Simulation summary

Cu6CoO4 in P42/nmc
functional: PBE+U
largest spin moment on one atom: 2.650 μB

CaCo3VO8 in R-3m
functional: DFT (r2SCAN)
largest spin moment on one atom: 0.020 μB

Cs2MoHgF6 in Fm-3m
functional: hybrid DFT (HSE06)
largest spin moment on one atom: 1.136 μB

Mn2SSe in P-6m2
functional: DFT (r2SCAN)
remark: doubtful: the result may owe much to the strain of another method's geometry
largest spin moment on one atom: 4.116 μB

WHfV2O8 in Cmmm, on the lattice of WTiV2O8
functional: DFT (LDA)
largest spin moment on one atom: 1.010 μB

Na2MnCl4 in Pbam, +3% uniaxial strain along [001]
functional: LDA+U
largest spin moment on one atom: 4.590 μB

Cr4OS3Cl4 in Pmm2
functional: rev-vdW-DF2
largest spin moment on one atom: 2.991 μB

CoFe2O4 in Fd-3m, -3% (001) biaxial strain, out-of-plane dimension fixed
functional: PBE+U
largest spin moment on one atom: 4.336 μB

RbMnB3F12 in Cm
functional: DFT (r2SCAN)
largest spin moment on one atom: 4.660 μB

H2FeO2, 2D sheet
functional: DFT (PBEsol)
largest spin moment on one atom: 3.607 μB

paraelectric hexagonal YMnO3
functional: DFT (PBE)
largest spin moment on one atom: 3.612 μB
experimental value: YMnO3 (hexagonal ferroelectric, P63cm): ordered moment = 3 μB (for Mn, neutron diffraction)

InCr2FeO4Cl4, sheet
functional: hybrid DFT (HSE06)
remark: not the ground state
largest spin moment on one atom: 4.017 μB

Gd2Al3Ge4 in Cmce
functional: PBE+U
largest spin moment on one atom: 6.930 μB

NdOCl in Cmme, on the lattice of NdOBr
functional: hybrid DFT (HSE06)
largest spin moment on one atom: 2.830 μB

ZnFeGaO4 in Imma
functional: DFT (r2SCAN)
largest spin moment on one atom: 4.150 μB

KCoMo2O8 in C2/m
functional: DFT (r2SCAN)
largest spin moment on one atom: 3.100 μB

Ti7Cr2Ni9 in P-3
functional: DFT (PBE)
largest spin moment on one atom: 2.260 μB

Ru3Ge in Pm-3m
functional: DFT (r2SCAN)
remark: doubtful
largest spin moment on one atom: 0.868 μB

Ge2VSbTe5 in P3m1, biaxially strained by +0.8% in the (0001) plane
functional: hybrid DFT (HSE06)
largest spin moment on one atom: 2.104 μB

Mn2PI in P-6m2
functional: HSEsol
remark: not the ground state
largest spin moment on one atom: 4.384 μB

MnBi2P2I2 in R-3m, -1.5% biaxial strain in the (0001) plane
functional: rev-vdW-DF2
largest spin moment on one atom: 4.028 μB
energy relative to the unstrained cell: 3.464 meV/atom
mean in-plane stress, positive in tension: -1.282 GPa

Pb2V2O7 in Imma
functional: PBE+U
largest spin moment on one atom: 0.000 μB

Rb2NaMnF6 in I4/mmm
functional: PBE+U
largest spin moment on one atom: 3.810 μB

MnNiP2S6 in C2
functional: rSCAN
largest spin moment on one atom: 4.301 μB

Mo3ReS5Se3 in P3m1, +1.6% (0001) biaxial strain, out-of-plane dimension fixed
functional: PBE+D3(BJ)
largest spin moment on one atom: 0.394 μB
energy relative to the unstrained cell: 5.509 meV/atom
mean in-plane stress, positive in tension: 3.262 GPa

fluorite-type CrO2
functional: DFT (PBEsol)
largest spin moment on one atom: 1.868 μB
energy relative to the rutile structure: 265.6 meV/atom

MnFe2Al in I4/mmm, under an applied pressure of 6 GPa
functional: DFT (r2SCAN)
largest spin moment on one atom: 2.526 μB

CaTiCl5 in C2/c
functional: DFT (PBEsol)
largest spin moment on one atom: 0.761 μB

MnV2RuO6 in R3
functional: hybrid DFT (HSE06)
remark: doubtful
largest spin moment on one atom: 4.143 μB

maricite NaMnPO4 in Pnma, -1% biaxial strain in the (100) plane
functional: r2SCAN+rVV10
remark: not the ground state
largest spin moment on one atom: 4.196 μB

NaVMo2O8 in C2/c
functional: PBE+U
largest spin moment on one atom: 1.840 μB

CuFeSiO4 in Pnma
functional: DFT (r2SCAN)
largest spin moment on one atom: 3.820 μB